Simulation summary

Within r2SCAN, Nb16La7N32 (space group Cm) is found to have a density of 6.89 g/cm³, an energy above competing phases of 0 meV/atom, a cohesive energy of 6.47 eV/atom and a states at Fermi level of 0.16 per eV per atom.
NiAs-type BeTe was studied in r²SCAN+rVV10, where its density equals 5.91 g/cm³, its energy above competing phases equals 541 meV/atom, its cohesive energy equals 3.12 eV/atom and its states at Fermi level equals 0.12 per eV per atom. When BeTe (F-43m) is measured, the cohesive energy is 661 kJ/mol (heats of formation). When BeTe (zincblende, F-43m) is measured, the density is 5.09 g/cm³ (calculated density).
Within r2SCAN, the (01-11) facet of AcLi3As2 (space group P-3m1) is found to have a surface energy of 0.6 J/m².
Al16CuPd6Sc6 (space group Fm-3m) was studied in r2SCAN, where its energy of formation equals -0.7 eV per atom.
Within r2SCAN, SnB6 (space group P3m1) is found to have a volume of 11 Å³ per atom.
Within r2SCAN, the (01-12) facet of Na3BO3 (space group R-3c) is found to have a semilocal ionisation energy of 4.23 eV and a semilocal electron affinity of 1.15 eV.
Within r2SCAN, a dilute Cm solute in rock salt NbC is found to have a heat of solution of Cm on Nb's site of 0.27 eV, a heat of solution of Cm on Nb's site at saturation of 0.98 eV, a change of volume by one atom of Cm on Nb's site of 8.0 Å³ and a binding energy of Cm on Nb's site with a vacancy of 0.23 eV.
Within r2SCAN, CoLi5N3 (space group C2/m) is found to have a largest atomic moment of 2.42 μB, a magnetisation of 0.00 T and a lead of parallel spins over the best other order of -158 meV per magnetic atom.
Within HSE06, c-Zr3N4 (space group I-43d) is found to have a volume of 11 Å³ per atom. Experiment gives it a volume of 10.94 Å³/atom (diffraction).
Ag2BF6 (space group Pmc2_1) was studied in r2SCAN, where its volume equals 15 Å³ per atom.
Mo3Cr2O12 (space group R-3) was studied in r²SCAN+U, where its density equals 3.42 g/cm³ and its energy above competing phases equals -20 meV/atom.
Within r²SCANh, GaCd7Mg23CuO32 (space group Cm) is found to have an energy of formation of -2.4 eV per atom.